In3N2Sb [I-4m2] / PBEsol / bulk modulus B: 83 GPa
Ca3Au8 [Im-3m] / PBEsol / electronic DOS in a window of about ±0.4 eV centered on the Fermi energy: 0.411 states/eV per atom
Co2NiFe [I4/mmm] / EAM (force field) / V/N: 11.2 Å³ per atom
W4SeS7 [R3m], (0001) plane strained biaxially by +0.5% / PBE+D3(BJ) / (0001) out-of-plane strain: -0.257 %
tungsten carbide [P6_3mc] / PBEsol / bulk modulus B: 282 GPa; vs experiment: WC (P-6m2): bulk modulus = 384 GPa (multi-anvil XRD equation of state)
Mn3FeSi4 [R3], +1.5% shear strain between [0001] and [11-20] / SevenNet-l3i5 (machine-learned potential) / total energy per atom referenced to zero strain: 0.576 meV/atom / shearing stress (τ): 1.076 GPa
MgHgW2O8 [P2] / r²SCAN+rVV10 / theoretical direct gap Eg,dir: 2.987 eV
Li3VS4 [P-43m] / PBEsol / Hill-averaged shear modulus GH: 6.16 GPa / Hill-averaged Young's modulus: 15.86 GPa / c11: 32.31 GPa / c12: 2.49 GPa / c44: 3.08 GPa